Computed values

When Te incorporated on the S sublattice (Te_S) in shandite Ni3Sn2S2 (1 in 8) is calculated with PBEsol, the substitutional energy is 1.18 eV. When Mg3Se2S (Cmc21, orthorhombic) is calculated with PBEsol, the electron effective mass m* is 0.21 m_0. We ran PBE+D3(BJ) on a 2D form of 4H(b)-tantalum diselenide (1 layer) and found that its mean nearest-neighbour (NN) spacing is 2.600 angstrom, its vertical distance between the top and bottom atoms is 3.335 angstrom and its a-axis lattice constant is 3.456 angstrom. When a neutral S vacancy (V_S) (next to 3 Cd and 1 Zn) in ordered Cd0.4Hg0.2Zn0.4S (R3m, rhombohedral) (30-atom cell, from the pure elements) is calculated with r2SCAN+rVV10 (remark: doubtful: it includes the strain energy of another functional's geometry), the formation enthalpy is 3.02 eV. When a (100)-oriented surface of ordered KCl0.6Br0.4 (Immm, orthorhombic) (6.7 Å film) is calculated with PBE (remark: doubtful: it includes the strain energy of another functional's geometry), the E_surf is 0.28 J m⁻². When the (110) surface of InP (F-43m) is measured, the electron affinity is 4.4 eV ((110) face, derived from the photoelectric threshold). When a (110)-oriented surface of zincblende indium phosphide (10.4 Å film) is calculated with PBE+D4, the CBM depth below vacuum is 4.20 eV. We ran LDA on In substituting for Si in Ti2SiGe (C2/m) (14.3% In) and found that its mean density of states in a window of roughly ±0.4 eV centred on EF is 0.686 states/eV per atom. When a sheet of SnGe2Sb6Te12 is calculated with PBE, the CBM depth below vacuum is 4.23 eV. When a neutral Nb vacancy (V_Nb) (site 1 of 3) in ordered Ta0.25Nb0.75N (Pmm2, orthorhombic) (32-atom cell) is calculated with PBEsol, the mean density of states in a window of roughly ±0.4 eV centred on EF is 0.261 states/eV per atom. As measured, MgAl2C2 (P-3m1) has a volume of 11.49 Å³/atom (298 K, diffraction). When T2-MgAl2C2 is calculated with PET-MAD-S 1.6+D3(BJ) (machine-learned potential), the mean atomic volume is 11.3 Å3/atom. Measurements on MgGeN2 (Pna21) find a band gap of 4.28 eV (film, optical transmittance). When magnesium germanium nitride (P3m1, trigonal) is calculated with PBE (remark: doubtful: the gap is so narrow that the bands may be crossed or inverted), the calculated lowest direct bandgap is 0.047 eV. We ran r2SCAN on ordered KI0.75Cl0.25 (Im-3m, cubic) and found that its electron effective mass m* is 0.33 m_0. When a (110)-oriented surface of SiCO4 (C2221, orthorhombic) (13.5 Å film) is calculated with RPBE, the calculated Eg is 3.13 eV. We ran r2SCAN on a 2D form of Sn2GeTe3Se3 (remark: doubtful) and found that its workfunction is 5.28 eV. We ran rev-vdW-DF2 on Cu incorporated on the Sn sublattice (Cu_Sn) (3-fold site) in SnZnSeTe (P3m1, trigonal) (1 in 8) and found that its a-axis lattice constant is 4.128 angstrom, its cell length c is 16.27 angstrom, its ⟨dNN⟩ (dopant site, 3-fold coordination) is 2.525 angstrom and its relative change in volume per atom is -0.969 %. When ordered Ta0.5Nb0.5WSe4 (Pmm2, orthorhombic) is calculated with PBE+D3(BJ), the E_form is -0.69 eV atom⁻¹.